DFT results

The (101) surface of VMoRu in P4/nmm (11.5 Å film) was studied in DFT (PBEsol), where its γ$_{surf}$ equals 3.26 J m-2. Within DFT (PBEsol), the neutral V$_\text{N}$ defect in GaAlNSb in Cc, no. 9 (40-atom simulation cell, with respect to the elemental phases) is found to have an E$_{form}$ of 1.91 eV. Within r2SCAN meta-GGA, M'-type YTaO$_{4}$ is found to have a cell parameter a of 5.121 angstrom, a unit-cell parameter b of 5.466 angstrom, a c-axis lattice parameter of 5.311 angstrom, a ρ of 7.506 g/cm³, a mean nearest-neighbour distance of 1.979 angstrom and an angle β between the conventional lattice vectors a and c of 96.45 °. Experimentally, it has a = 5.295, b = 5.46, c = 5.108 Å (M' monoclinic, 300 K, P2/a setting, powder XRD, on the paper's own axes). Experimentally, YTaO4 (M' monoclinic, P2/c) has a density of 7.55 g/cm³ (lightly doped phosphor). MoPt7N16 in P-1 (far pair) was studied in r2SCAN+D3(BJ) (remark: doubtful: the moment doesn't fit the electron count, so bands are partly filled on this k-mesh), where its net spin magnetisation per cell equals 4.6 μB and its maximum site-projected spin moment equals 1.546 μB. The (001) surface of RuNbO4 in P-421m (11.5 Å film) was studied in HSE06 hybrid DFT (remark: doubtful), where its calculated energy gap equals 0.43 eV. Ti2VO4 in Fdd2 was studied in PBEsol+DMFT, where its largest long-lived d-shell local moment in the paramagnetic state equals 1.600 μB, its highest instantaneous on-site magnetic moment of the d electrons equals 2.183 μB and its quasiparticle mass enhancement equals 4.123. Within DFT (PBEsol), the (100) surface of LaNi2GeN in Cmcm (7.3 Å film) is found to have a γ$_{surf}$ of 1.66 J m-2. AuCu$_{5}$(100) in Cmmm, no. 65 (9.2-Å-thick slab) was studied in PET-OMat-S (machine-learned potential), where its γ$_{surf}$ equals 1.44 J m-2.